MgTe (space group Fm-3m) was studied in PET-OMat-S (machine-learned potential), where its mean atomic volume equals 26.6 Å³ per atom. As measured, MgTe (P63mc) has a volume of 33.00 Å³/atom (diffraction).

Within DFT-r2SCAN, Ru2 W1 (space group P6₃/mmc) is found to have an out-of-plane (c-axis) ρλ product of 6.796 10⁻¹⁶ Ω m².

Cu1 Ga1 Ir1 Pt1 (space group F-43m) was studied in PET-OMAD-S (machine-learned potential), where its G_Hill equals 60.77 GPa, its polycrystalline Young's modulus (Hill) equals 166.3 GPa, its elastic stiffness coefficient c11 equals 243.5 GPa, its elastic stiffness coefficient c12 equals 195.1 GPa, its elastic stiffness coefficient c44 equals 110.5 GPa and its Poisson's ratio ν_H in the Hill approximation equals 0.369.

Within HSE12s, Mg1 Zn1 Zr1 (space group P4/nmm) (+1.2% biaxial strain in the (001) plane) is found to have a calculated energy gap of 0.00 eV.

Au5Ag (space group Cmmm) (-1% uniaxial strain along [010]) was studied in PET-OMAD-S (machine-learned potential), where its mean atomic volume equals 16.9 Å³ per atom.

Within HSE12, Ge1 N4 Si1 Zn2 (space group Pm) is found to have a calculated energy gap of 2.39 eV.

Within B3LYP, Cu1 In1 Mn2 Te4 (space group I-42m) is found to have a mean atomic volume of 32.9 Å³ per atom.

As1 Ga2 In2 P3 (space group Fmm2) was studied in DFT-PBEsol, where its mean atomic volume equals 23.3 Å³ per atom.

Within B3LYP, CdI2-type HfS₂ (at 6 GPa) is found to have a calculated energy gap of 1.80 eV. Measurements on HfS2 (P-3m1) at ambient pressure find a band gap of 1.96 eV (indirect).

Within DFT-r2SCAN, Bi1 Hf2 Na1 O6 (space group Imm2) (-2% uniaxial strain along [001]) is found to have a calculated energy gap of 3.37 eV.

Within BEEF-vdW, wurtzite InAs (space group P6₃mc) (-4.5% biaxial strain in the (0001) plane) is found to have a mean atomic volume of 28.3 Å³ per atom. Measurements on unstrained InAs (F-43m) find a volume of 27.79 Å³/atom (diffraction).

Ba2 In1 O8 Rh3 (space group R3m) was studied in DFT-HSE06, where its E_form equals -1.56 eV per atom.

Within vdW-DF2, Ga4 O7 Sr1 (space group C2/c) is found to have a mean atomic volume of 15.5 Å³ per atom. Experiment gives it a volume of 14.11 Å³/atom (diffraction).

Within optB88-vdW, N3 Ta1 W2 (space group R32) is found to have a density of states within about 0.2 eV of the Fermi energy of 0.474 states/eV per atom.

C3 Ti4 (space group C2/m) was studied in r²SCAN+SOC, where its E_form equals -0.89 eV per atom.

Ge2 Pd1 Ru1 Sr1 (space group I-4m2) was studied in DFT-r2SCAN, where its E_form equals -0.65 eV per atom.